beta-Ti3Au (space group Pm-3n), +1.6% biaxial strain in the (001) plane, other dimensions held | r²SCAN | frequency of the lowest Γ-point optical mode (negative values denote imaginary frequencies) 99.76 cm⁻¹
AgInSi (space group I4mm) | PW91 | E_form 0.31 eV atom⁻¹
ZrGeSiO6 (space group P2) | HSE06@PBE | calculated lowest direct bandgap 6.491 eV
KGeBiBr2 (space group P-6m2), at 1.5 GPa | PET-MAD-S 1.6 (machine-learned potential) | average volume per atom 35.4 A^3/atom
niobium oxide Nb2O5 (space group P2/m) | r2SCAN+rVV10 | average volume per atom 13.7 A^3/atom; vs observed: Nb2O5 (C2/c): volume = 11.91 Å³/atom (diffraction)
Hg2Zn5S6Se (space group R3m), -2.25% biaxial strain in the (0001) plane, other dimensions held | PBE | mean NN distance 2.368 Å | minimum first-shell distance around Hg 2.501 Å | maximum first-shell bond length around mercury 2.623 Å
silver nickel phosphide Ag2Ni3P (space group R-3m) | PET-OMat-S (machine-learned potential) | elastic stiffness coefficient c44 54.94 GPa
CdC6 (space group P6/mmm), at 1.5 GPa | GFN1-xTB (tight binding) | average volume per atom 15.0 A^3/atom
Pd2TeSeS2, freestanding sheet, +1% biaxial strain in its plane | PBE0@PBE | calculated bandgap 2.46 eV
BaSrTi2O6 (space group Pm), +1.6% biaxial strain in the (100) plane | PET-OMAD-S (machine-learned potential) | average volume per atom 12.4 A^3/atom
In2Al2AsSb3 (space group R3m) | LDA | average volume per atom 29.5 A^3/atom
In4NPSb2 (space group R3m), at 1 GPa | PBE | DOS within ~0.2 eV of EF 0.158 states/eV per atom
hafnium titanium vanadium oxide HfTiV2O8 (space group P2) | PBEsol | magnetic moment per atom 0.17 μ_B/atom
Hf4CN3 (space group Pm-3m) | MACE-MPA-0 (machine-learned potential) | longitudinal acoustic velocity (polycrystalline average) 6.285 km s⁻¹ | vt (polycrystal) 3.594 km s⁻¹ | Debye temperature from elastic constants 523.2 K
Ag2InN2I (space group I-4m2), +1.5% biaxial strain in the (001) plane, other dimensions held | PBEsol | DOS within ~0.2 eV of EF 0.343 states/eV per atom | E_strained − E_unstrained 6.430 meV atom⁻¹ | mean in-plane stress (negative in compression) 3.977 GPa
scandium indium gallium oxide ScInGa2O6 (space group R3) | r²SCAN | calculated lowest direct bandgap 3.547 eV
bcc Au | vdW-DF-cx | bulk modulus B0 162 GPa; vs observed: Au (Fm-3m): bulk modulus = 173 GPa
indium gallium antimonide InGaSb2 (space group R-3m) | PBE | DOS within ~0.2 eV of EF 0.612 states/eV per atom | avg. Fermi velocity vF 8.657 10⁵ m/s | GH 13.36 GPa | VRH Young's modulus 36.87 GPa | elastic stiffness coefficient c11 68.77 GPa | elastic stiffness coefficient c12 35.19 GPa
wurtzite InP | GFN1-xTB (tight binding) | average volume per atom 26.7 A^3/atom; vs observed: InP (F-43m): volume = 25.03 Å³/atom (diffraction)
cubic VC, +1% biaxial strain in the (001) plane | r²SCAN | DOS within ~0.2 eV of EF 0.556 states/eV per atom | avg. Fermi velocity vF 4.782 10⁵ m/s | E_strained − E_unstrained 3.955 meV atom⁻¹ | mean in-plane stress (negative in compression) 7.046 GPa
titanium nickel gallium boride Ti3Ni3Ga2B (space group Amm2), +1% biaxial strain in the (001) plane | SevenNet-l3i5 (machine-learned potential) (remark: doubtful: it relaxed to a cell whose proportions differ from the given one's by over 8%) | E_strained − E_unstrained 1.296 meV atom⁻¹ | mean in-plane stress (negative in compression) 1.561 GPa
C49 TiSi2 (space group Cmcm) | r²SCAN | E_form -0.55 eV atom⁻¹; vs observed: TiSi2 (Fddd): formation enthalpy = -42.9 kcal/mol (298 K)
Cu | PBE | DOS within ~0.2 eV of EF 0.301 states/eV per atom | avg. Fermi velocity vF 11.08 10⁵ m/s | GH 47.97 GPa | VRH Young's modulus 128.6 GPa | elastic stiffness coefficient c11 167.8 GPa | elastic stiffness coefficient c12 118.1 GPa; vs observed: shear modulus = 44.1 GPa (polycrystal, 298 K, annealed), Young's modulus = 123 GPa (approximate), C11 = 168 GPa (fcc, single crystal), C12 = 121.4 GPa (cubic, single crystal, 298 K)
tungsten molybdenum oxide W3MoO8 (space group P-6m2) | r2SCAN+rVV10 | hole effective mass mh* harmonically averaged over directions 0.497 m_0 | GH 67.07 GPa | VRH Young's modulus 169.2 GPa | elastic stiffness coefficient c11 558.8 GPa | elastic stiffness coefficient c12 192.6 GPa